Simulation summary

Within HSE06, the Ga_Cd defect in rhombohedral CdHg3STe3 (No. 160) (1 of 4 replaced) is found to have a calculated max. energy gap near EF of 0.221 eV and a calculated energy of the lowest unoccupied state relative to the highest occupied state of 0.000 eV.
cubic Ba2ScAsO6 (No. 225) was studied in HSE06, where its calculated max. energy gap near EF equals 4.641 eV and its calculated energy of the lowest unoccupied state relative to the highest occupied state equals 4.641 eV.
Within PBEsol, a neutral Mn vacancy in a sheet of CdMn2Br6 (36-atom cell) is found to have a calculated max. energy gap near EF of 1.110 eV and a calculated energy of the lowest unoccupied state relative to the highest occupied state of 0.000 eV.
trigonal InGa7Se5S3 (No. 156) was studied in r2SCAN0, where its calculated max. energy gap near EF equals 2.795 eV and its calculated energy of the lowest unoccupied state relative to the highest occupied state equals 2.795 eV.
The Au_Si defect in orthorhombic Mg2SiO4 (No. 36) (1 of 10 replaced) was studied in HISS, where its calculated max. energy gap near EF equals 3.129 eV, its calculated energy of the lowest unoccupied state relative to the highest occupied state equals 2.902 eV, its net spin magnetization integrated over the cell equals 1 μB and its max. atomic spin moment ms equals 0.439 μB. Experimentally, undoped Mg2SiO4 (forsterite, Pnma) has a band gap of 7.8 eV.
The Mg_Ca defect in triclinic CaGe2O5 (1 of 4 replaced) was studied in DD-RSH-CAM+SOC, where its calculated max. energy gap near EF equals 6.463 eV and its calculated energy of the lowest unoccupied state relative to the highest occupied state equals 6.463 eV.
Within HSE06, B1 ZnO is found to have a calculated max. energy gap near EF of 2.732 eV and a calculated energy of the lowest unoccupied state relative to the highest occupied state of 2.732 eV. In the lab, ZnO (P63mc) shows a band gap of 3.4 eV (0 K).
Within PBEsol, N substituting for O (site 1 of 2) in LiBC2O4F2 (Cmcm) (1 in 16) (remark: doubtful) is found to have a calculated max. energy gap near EF of 1.793 eV.
Within HSE06+D3(BJ), hexagonal Ga3AlSe4 (No. 186) is found to have a calculated max. energy gap near EF of 1.858 eV and a calculated energy of the lowest unoccupied state relative to the highest occupied state of 1.858 eV.
chalcopyrite LiAlTe2 was studied in mBEEF, where its calculated max. energy gap near EF equals 3.093 eV and its calculated energy of the lowest unoccupied state relative to the highest occupied state equals 3.093 eV.
Within HSE06+D3(BJ), P substituting for As in As2S5 (C2/c) (1 in 8) is found to have a calculated max. energy gap near EF of 2.191 eV and a calculated energy of the lowest unoccupied state relative to the highest occupied state of 2.191 eV. As measured, undoped As2S5 (amorphous) has an optical gap of 2.2 eV (optical absorption edge).
The B_O defect in pyrite-type MgO2 (x_B = 12.5%) was studied in GW (G0W0 from r2SCAN), where its calculated max. energy gap near EF equals 2.895 eV and its calculated energy of the lowest unoccupied state relative to the highest occupied state equals 2.895 eV. As measured, MgO2 (Pa-3) has an optical gap of 4.41 eV (nanostructure, UV-Vis absorption).
Within DD-PBE0, S substituting for Br (site 2 of 5) in CsHf2Br9 (P2/c) (1 in 36) is found to have a calculated max. energy gap near EF of 3.575 eV, a calculated energy of the lowest unoccupied state relative to the highest occupied state of 3.575 eV, a net spin magnetization integrated over the cell of 1 μB and a max. atomic spin moment ms of 0.517 μB.
A sheet of Hf3ZrS2Se6 was studied in HSEsol, where its calculated max. energy gap near EF equals 1.401 eV and its calculated energy of the lowest unoccupied state relative to the highest occupied state equals 1.401 eV.
The neutral V_Al defect (site 2 of 3) in orthorhombic InGaAl3N5 (No. 44) (50-atom simulation cell) was studied in DD-PBE0, where its calculated max. energy gap near EF equals 1.635 eV, its calculated energy of the lowest unoccupied state relative to the highest occupied state equals 1.635 eV, its net spin magnetization integrated over the cell equals 3 μB and its max. atomic spin moment ms equals 0.556 μB.
Within HSE06, the neutral V_Zn defect (site 1 of 4) in rhombohedral Mg2CdZn4O7 (No. 160) (42-atom simulation cell) is found to have a calculated max. energy gap near EF of 0.948 eV, a net spin magnetization integrated over the cell of 2 μB and a max. atomic spin moment ms of 0.610 μB.